| Crystal | Space group | System | Method | Remark | Result | measured |
|---|---|---|---|---|---|---|
| InBi3Se6 | R3m | - | HSE06+D3 | - | calculated minimum vertical gap between the valence and conduction bands 0.77 eV; calculated fundamental gap including spin–orbit effects 0.07 eV; ρ 7.63 g/cm³; decomposition energy ΔEd (compound minus competing phases) 2 meV per atom | Bi1.5In0.5Se3 (alloy, R-3m): band gap 0.6 eV (film, optical) |
| Nb7S12F | P31m | - | r2SCAN+rVV10 | - | elastic shear modulus 20 GPa; elastic modulus (E) 49 GPa | - |
| Sn11HfCa18O42 | P1 | - | r²SCAN | - | E_f -2.69 eV atom⁻¹ | - |
| LaYN2 | Pna21 | (001) surface | r²SCAN | may be polar | surface energy σ 1.01 J/m² | - |
| In23MnAs7TeSe24 | Cm | (001)-oriented surface | r2SCAN+rVV10 | may be polar | surface energy σ 0.56 J/m² | - |
| AlMn2C | P6_3/mmc | (10-11)-oriented surface | r²SCAN | - | surface energy σ 1.82 J/m² | - |
| WTaC | P4/nmm | - | r²SCAN | - | ρ 16.28 g/cm³; energy of cohesion 8.31 eV atom⁻¹; N(EF) 0.186 per eV per atom | - |
| CuAuO2 | R-3m | - | r²SCAN | - | ρ 10.37 g/cm³; decomposition energy ΔEd (compound minus competing phases) -42 meV per atom; energy of cohesion 3.74 eV atom⁻¹; N(EF) 0.18 per eV per atom | - |
| α-PbO2-type germania | - | - | r²SCAN | - | calculated bandgap energy 2.81 eV | GeO2 (rutile, P42/mnm): band gap 4.68 eV (10 K, optical absorption) |
| Pd3Zr25Ge12 | P-31m | - | r²SCAN | - | average volume per atom 19.9 Å³ per atom | - |
| magnesite (MgCO3) | R-3c | interstitial Cl | the study of a defect (r2SCAN, against HSE06's band edges, with one trapped carrier's self-interaction removed) | - | E_f(defect) at EF = (EV + EC)/2 for the most favorable chemical potentials 5.44 eV; mid-gap formation enthalpy ΔHf of the Cl interstitial (Δμ_Cl = 0 relative to the element) 4.24 eV | - |
| Al8Hg6PbTe20 | P1 | - | HSE06 | - | calculated bandgap energy 0.94 eV | - |
| LiB28N28 | P-1 | - | r2SCAN+D4 | - | average volume per atom 8.8 Å³ per atom | - |
| Ca5Te3 | I4/mmm | - | r2SCAN+rVV10 | - | incompressibility 31 GPa | - |
| Nb3BiNa11KO16 | P1 | - | HSE06 | - | calculated bandgap energy 3.75 eV | - |
| MnFe2Co3 | P4/mmm | - | r²SCAN | - | E_f -0.23 eV atom⁻¹ | - |
| BiMgSbO6 | P321 | - | r2SCAN+rVV10 | - | calculated bandgap energy 0.85 eV | - |
| triiron silicide | P6_3/mmc | (0001)-oriented surface | RPBE | - | DFT-RPBE adsorption energy E_ads of C 2.36 eV; DFT-RPBE adsorption energy E_ads of O -0.06 eV; RPBE adsorption energy difference E_ads(C) − E_ads(O) 2.42 eV | - |
| Ni2Mg3 | P4/mbm | - | r²SCAN | - | average volume per atom 16.0 Å³ per atom | - |
| Li3CuGa4S8 | P-4 | - | r²SCAN | - | E_f -1.07 eV atom⁻¹ | - |
| VNb2Ba3O9 | P-3m1 | - | r²SCAN | - | E_f -3.15 eV atom⁻¹ | - |
| RuCoSbTe3 | P2_1 | (001)-oriented surface, spin polarisation off | r2SCAN+rVV10 | - | valence band maximum below the vacuum level 4.98 eV | - |
| Hf2PtAuAlN | P3m1 | - | r²SCAN | - | elastic shear modulus 56 GPa; elastic modulus (E) 150 GPa | - |
| CuBa4AsS3 | P6_3/mmc | - | r²SCAN | - | ρ 4.76 g/cm³; decomposition energy ΔEd (compound minus competing phases) 10 meV per atom; energy of cohesion 4.55 eV atom⁻¹ | - |